Calculated properties

formula & symmetry & system & experiment & method & remark & result \\
\hline
GeSiN2O & Cm & +0.5% biaxial strain in the (001) plane & - & PET-MAD-S 1.6 (machine-learned potential) & - & ΔE vs. the undeformed cell 0.508 meV atom⁻¹; direction-averaged in-plane stress σip (positive for tension) 1.317 GPa \\
L12 CrPt3 & Pm-3m & - & - & r2SCAN & - & formation energy per atom -0.33 eV/atom \\
LaHfNO2 & I2_12_12_1 & - & LaHfNO2 (Pnma): band gap 3.35 eV & HISS & - & calculated Eg 4.08 eV \\
CuAg2C3N3S3 & Cm & +3.6% biaxial strain in the (001) plane, other dimensions held & - & r2SCAN & - & ΔE vs. the undeformed cell 8.612 meV atom⁻¹; direction-averaged in-plane stress σip (positive for tension) 1.708 GPa \\
cadmium zinc tungsten oxide (CdZn3W4O16) & P2 & +2% equibiaxial strain in (100) & - & r2SCAN+D3(BJ)-ATM & - & calculated direct gap Eg,dir 3.468 eV \\
RbYRuH6 & F-43m & - & - & HSE06 & - & electron effective mass m* 0.93 mₑ \\
Ca3AlGa2Si2NbO14 & C2 & - & - & HSE06 & - & calculated Eg 5.42 eV \\
lithium mercury iodide (Li2HgI4) & I-42m & external pressure of 0.5 GPa & - & PBEsol+D3(BJ) & - & calculated direct gap Eg,dir 1.780 eV \\
Y6InBiCO & F-43m & - & - & HSE06 & - & calculated Eg 0.00 eV \\
Nb4B2SnGe & P-6m2 & - & - & PBEsol & - & frequency of the lowest Γ-point optical mode (negative values denote imaginary frequencies) 90.20 1/cm; basal-plane resistivity due to electron-phonon scattering at room temperature 27.04 μΩ·cm; phonon resistivity ρph parallel to c at room temperature 29.86 μΩ·cm; λ 0.348; mean free path le of conduction electrons at room temperature 6.385 nm \\
barium antimonide (Ba2Sb) & I4/mmm & - & - & HSE06 & doubtful & density of states within about 0.4 eV of the Fermi energy 0.420 states/eV per atom \\
intermetallic WCoPtNi & P-1 & - & - & r2SCAN & - & density of states within about 0.4 eV of the Fermi energy 1.108 states/eV per atom; highest phonon frequency at q = 0 for the cell used in the calculation 240.3 1/cm \\